{"compound": "GeBiSbTe₄", "space_group": "R3m, rhombohedral", "system": "neutral Bi vacancy, 28-atom cell, from the pure elements", "method": "rev-vdW-DF2", "formation energy [eV]": 1.94}
{"compound": "GaAl₄As₅(100)", "space_group": "I-4, tetragonal", "system": "18.0 Å film", "method": "GGA-PBE", "electron affinity [eV]": 4.31}
{"compound": "lanthanum copper oxysulfide (LaCuOS)", "space_group": "P-6m2, hexagonal", "system": "(11-20) facet, 6.0 Å film", "method": "GGA-PBE", "mean distance to the nearest neighbour [Å]": 2.172, "distance between the film's outermost nuclei [Å]": 4.483, "shortest distance between two atoms [Å]": 2.078}
{"compound": "Mg3ZnO4", "space_group": "P4/mmm", "system": "(110) surface, 10.6 Å film", "method": "HSEsol", "ionization potential [eV]": 5.78}
{"compound": "TiPtSiGe", "space_group": "Pmn2₁, orthorhombic", "method": "GGA-PBEsol", "density of states within about 0.2 eV of the Fermi level [states/eV per atom]": 0.427}
{"compound": "hafnium trisulfide (HfS₃)", "space_group": "P2₁/m, monoclinic", "system": "two-dimensional structure, 1 layer", "method": "PBE0@PBE", "electron affinity [eV]": 4.12}
{"compound": "VPdNi2Ge2", "space_group": "P4mm", "method": "MS2", "density of states within about 0.4 eV of the Fermi level [states/eV per atom]": 0.760}
{"compound": "InAl2AsBi2", "space_group": "Cm", "method": "SevenNet-0 (machine-learned potential)", "volume [Å³/atom]": 31.5}
{"compound": "Zr₃Ge₃N₈", "space_group": "C2, monoclinic", "method": "GGA-PBE", "volume [Å³/atom]": 13.0}
{"compound": "indium antimonide (InSb)", "system": "(110) slab, about 12 Å thick, with P for the outermost Sb", "method": "GGA-PBE", "electron affinity [eV]": 4.48}
{"compound": "PtPdSi₂(100)", "space_group": "Pmn2₁, orthorhombic", "system": "7.2 Å film", "method": "GGA-PBE", "surface energy [J/m2]": 1.38}
{"compound": "orthorhombic NiGe", "space_group": "Pnma", "system": "(001) surface, 8.6 Å film", "method": "optB88-vdW", "work function [eV]": 4.71}
{"compound": "Ta₃Ge₅Si(001)", "space_group": "C2, monoclinic", "system": "13.5 Å film", "method": "CHGNet 0.3.0 (machine-learned potential)", "surface energy [J/m2]": 0.74}
{"compound": "HfZrN2", "space_group": "P-6m2", "method": "r²SCAN", "density of states within about 0.4 eV of the Fermi level [states/eV per atom]": 0.237}
{"compound": "hcp strontium(10-10)", "space_group": "P6₃/mmc, hexagonal", "system": "14.5 Å film", "method": "r²SCAN+D4", "work function [eV]": 2.54, "observed": "Sr (Fm-3m): work function = 2.76 eV"}
{"compound": "BiSbTe₃", "space_group": "R3m, rhombohedral", "system": "two-dimensional structure, 2 layers", "method": "HSE06@PBE", "calculated smallest direct gap [eV]": 0.717}
{"compound": "In₂SbI", "space_group": "P6₃mc, hexagonal", "system": "two-dimensional structure, 1 layer", "method": "HSE06@PBE", "calculated band gap [eV]": 1.29}
{"compound": "AgIn(11-20)", "space_group": "P3m1, trigonal", "system": "9.8 Å film", "method": "GGA-PBE", "surface energy [J/m2]": 0.37}
{"compound": "trigonal tellurium(10-11)", "space_group": "P3₁21, trigonal", "system": "12.8 Å film", "method": "GGA-PBE", "remark": "doubtful: it includes the strain energy of another functional's geometry", "surface energy [J/m2]": 0.25}
{"compound": "WMo₂S₆", "system": "two-dimensional structure", "method": "r²SCAN+D3(BJ)", "calculated widest gap near the Fermi level [eV]": 1.716, "calculated gap between filled and empty levels [eV]": 1.716}
{"compound": "ThCoSn", "space_group": "P-62m, hexagonal", "system": "Al substituting for Sn, 1 in 9", "method": "GGA-PBEsol", "density of states within about 0.4 eV of the Fermi level [states/eV per atom]": 0.522}
{"compound": "rock-salt hafnium nitride(001)", "space_group": "Fm-3m, cubic", "system": "11.3 Å film", "method": "WC+SOC", "density of states within about 0.2 eV of the Fermi level [states/eV per atom]": 0.308}
{"compound": "CsScF₄(100)", "space_group": "I-4m2, tetragonal", "system": "8.1 Å film", "method": "GGA-PBEsol", "ionization potential [eV]": 8.04}
{"compound": "RuNiGe2", "space_group": "P21", "system": "(100) surface, 14.3 Å film", "method": "r²SCAN+rVV10", "work function [eV]": 4.51}
{"compound": "Na₂LiSc₃S₆", "space_group": "P2/m, monoclinic", "system": "Zr substituting for Sc (site 1 of 2), 1 in 6", "method": "GGA-PBE", "lattice constant a [Å]": 6.422, "lattice constant b [Å]": 3.785, "lattice constant c [Å]": 9.168, "mean distance from the doped site to its 6 nearest neighbours [Å]": 2.629, "change in volume per atom [%]": -0.416}
{"compound": "ScInN₂", "space_group": "P4/mmm, tetragonal", "method": "GGA-PBE", "remark": "doubtful", "electron effective mass [m_e]": 0.33}
{"compound": "zinc-blende boron phosphide(110)", "system": "12.8 Å film", "method": "GGA-PBEsol", "calculated smallest direct gap [eV]": 1.406, "observed": "BP (F-43m): smallest direct gap = 4.25 eV (film, photo- and electroreflectance)"}
{"compound": "YLaGe₂O₇", "space_group": "C2, monoclinic", "method": "GGA-PBEsol", "shear modulus (Hill average) [GPa]": 33.31, "Young's modulus (Hill average) [GPa]": 90.95, "highest zone-centre vibration of the computed cell [cm⁻¹]": 834.8}
{"compound": "MoVSSe₃", "space_group": "P3m1, trigonal", "system": "P substituting for Se (site 1 of 3), under -1% of biaxial strain in the (0001) plane, 16.7% P", "method": "rev-vdW-DF2", "density of states within about 0.4 eV of the Fermi level [states/eV per atom]": 0.246, "spin polarisation near the Fermi level [%]": -14.38, "net spin moment of the cell [μB]": 0.589, "largest spin moment on one atom [μB]": 0.538}
{"compound": "KNa₂N₉", "space_group": "C2/m, monoclinic", "method": "r²SCAN+rVV10", "remark": "doubtful: it includes the strain energy of another functional's geometry", "energy of mixing from NaN3 and KN3 in the C2/m structure [meV/atom]": 5.376}
{"compound": "CaBaZr2O6", "space_group": "Amm2", "method": "GGA-PBEsol", "electron effective mass [m_e]": 0.65}
{"compound": "In₂GaAlP₄", "space_group": "Amm2, orthorhombic", "method": "GGA-PBE", "mean distance from In to its 4 nearest neighbours [Å]": 2.556}